Simulation summary

formula & symmetry & case & theory & remark & result & measured \\
\hline
Co2Pt3Cu & P4/mmm & - & DFT-HSE06 & - & density of electronic states g(E) within roughly 0.2 eV on either side of the Fermi level 0.402 states/eV per atom; DOS spin polarization near EF -40.59 %; maximum atom-resolved spin moment 2.403 μ_B & - \\
calcium manganese iodide Ca2MnI6 & P-31m & two-dimensional structure, 1L & rVV10 & - & ΔEf -1.48 eV per atom & - \\
thallium cadmium bromide TlCdBr3 & Pnma & (0 0 1)-oriented surface, 22.8 Å slab & DFT-r2SCAN & - & surface energy γ 0.12 J/m^2 & - \\
Au-In-Bi compound AuIn6Bi2 & P2/m & (1 0 0)-oriented surface, 13.4 Å slab & DFT (LDA) & - & workfunction 4.29 eV & - \\
LaSc3Al8 & P3m1 & Nb substituting for Sc (next to 12 Al, 1 La and 3 Sc), 1 in 9 & DFT-HSE06 & - & density of electronic states g(E) within roughly 0.4 eV on either side of the Fermi level 0.418 states/eV per atom & - \\
Ga4BP5 & R3m & - & PET-OMat-S (machine-learned potential) & - & C44 48.60 GPa; Poisson's ratio from the Hill-averaged bulk and shear moduli 0.238; Vickers hardness (empirical model) 8.095 GPa; longitudinal acoustic velocity (polycrystalline average) 6.329 km/s; aggregate shear-wave velocity VS 3.711 km/s; ΘD (elastic) 459.3 K & - \\
sodium magnesium tin selenide Na2MgSnSe4 & I-4 & (1 0 0)-oriented surface, 17.2 Å slab & HISS & - & computed energy band gap 2.97 eV & - \\
LaCo5P3 & Cmcm & As substituting for P (6-fold site), 1 in 12 & DFT-HSE06 & - & substitution energy 0.70 eV & - \\
TaPt & P4/mmm & (110) surface, 5.9 Å film & MACE-MPA-0 (machine-learned potential) & - & surface energy γ 2.45 J/m^2 & - \\
ThAsS(1 0 0) slab & P4/nmm & 6.0 Å slab & r2SCAN+SOC & - & workfunction 3.41 eV & - \\
gallium aluminum arsenide Ga2Al5As7 & Imm2 & neutral O interstitial, relative to the pure elements, supercell of 28 atoms & LAK & doubtful: it includes the strain energy of another functional's geometry & ΔEf -1.70 eV & - \\
CsAgTeCl6 & P312 & (11-20) surface, 6.9 Å film & HISS & - & computed minimum direct band gap 3.839 eV & - \\
Mg4TiPt5 & P4/mmm & (110) surface, 8.3 Å film & DFT-HSE06 & - & workfunction 4.17 eV & - \\
A15 Nb3Ge & - & - & MS2 & - & density of electronic states g(E) within roughly 0.4 eV on either side of the Fermi level 1.076 states/eV per atom & - \\
gallium aluminum nitride Ga2AlN3 & Pm & Mg replacing Al (site 2 of 2), 1 of 8 replaced & DFT-PBEsol & - & substitution energy 3.09 eV & - \\
tantalum niobium vanadium carbide Ta4NbV3C4 & P3m1 & neutral C vacancy (next to 3 Nb and 3 Ta), relative to the pure elements, supercell of 48 atoms & vdW-DF2 & doubtful: it includes the strain energy of another functional's geometry & ΔEf 2.32 eV & - \\
WMoS3Se & Pmn21 & sheet, 2 layers & rVV10 & doubtful & CBM effective mass 0.45 m_0 & - \\
Pd6CuZn2 & Fmmm & neutral Cu-on-Pd antisite (next to 2 Cu, 8 Pd and 2 Zn), 27-atom cell & DFT-r2SCAN & - & density of electronic states g(E) within roughly 0.4 eV on either side of the Fermi level 0.473 states/eV per atom & - \\
potassium lithium magnesium oxide KLiMgO2 & C2/m & (1 1 0)-oriented surface, 9.5 Å slab & rMGGAC & - & electron affinity (EA) 1.03 eV & - \\
CdCl2-type CdBr2 & - & - & LDA (VWN) & - & computed energy band gap 2.47 eV & band gap = 4.47 eV \\
Y-Ir-Zn compound YIrZn & P31m & neutral Y antisite on the Ir site (next to 3 Y and 6 Zn), 27-atom simulation cell & DFT-HSE06 & - & density of electronic states g(E) within roughly 0.4 eV on either side of the Fermi level 0.489 states/eV per atom & - \\
Nb-Ru compound Nb2Ru & P-3m1 & (11-20)-oriented surface, 9.0 Å slab & DFT-HSE06 & - & density of electronic states g(E) within roughly 0.2 eV on either side of the Fermi level 0.592 states/eV per atom & - \\
ordered PtNiGe1.25Si0.75 & Cm & neutral Ge vacancy (site 3 of 4), relative to the pure elements, supercell of 32 atoms & r2SCAN+rVV10 & doubtful: it includes the strain energy of another functional's geometry & ΔEf 1.23 eV & - \\
tantalum vanadium oxide TaVO5 & Pnma & Nb replacing Ta, 1 of 4 replaced & DFT-PBEsol & - & substitution energy 0.69 eV & - \\
Sr-La-Au compound SrLa5Au6 & Cmmm & - & MACE-MPA-0 (machine-learned potential) & - & bulk modulus 58 GPa & - \\
barium silver telluride BaAg2Te2 & Pnma & (0 1 0)-oriented surface, 6.9 Å slab & DFT-HSE06 & - & computed minimum direct band gap 1.550 eV & - \\
sodium oxide Na2O & P42/mnm & - & MACE-MPA-0 (machine-learned potential) & - & V/N 17.1 Å^3/atom & Na2O (Fm-3m): volume = 14.25 Å³/atom (diffraction) \\
cesium mercury indium chloride CsHgInCl6 & P312 & (11-20)-oriented surface, 13.5 Å slab & DFT-HSE06 & - & valence band maximum below the vacuum level 8.19 eV & - \\
chromium manganese arsenide CrMnAs & P4/nmm & - & DFT-HSE06 & - & density of electronic states g(E) within roughly 0.4 eV on either side of the Fermi level 0.238 states/eV per atom; maximum atom-resolved spin moment 3.957 μ_B & CrMnAs (Cu2Sb type, P4/nmm): ordered moment = 3.14 μB (for Mn, M(II) site, mainly Mn) \\
eulytite (Bi4Si3O12) & - & - & r2SCAN+D3(BJ) & - & ΔEf -2.21 eV per atom & - \\
Ti-Ru-Ir-Sn compound TiRuIrSn & I-4m2 & - & r2SCAN+SOC & - & density of electronic states g(E) within roughly 0.4 eV on either side of the Fermi level 0.340 states/eV per atom & - \\
wurtzite GaN & - & Eu replacing Ga, 1 of 18 replaced & HISS & doubtful & computed max. energy gap near EF 3.670 eV & undoped GaN (2H, P63mc): band gap = 3.4 eV \\